Computed values

a Pourbaix diagram (r²SCAN, with tabulated energies of ions and oxides) predicts that tetragonal SbO2 (P42/mnm, #136) has a worst-case Pourbaix instability (pH = 2, E = 0.9 to 1.5 V) of 0.49 eV/atom.

a Pourbaix diagram (r²SCAN, with tabulated energies of ions and oxides) gives rutile MnO2 a worst-case Pourbaix instability (pH = 2, E = 0.9 to 1.5 V) of 0.27 eV/atom.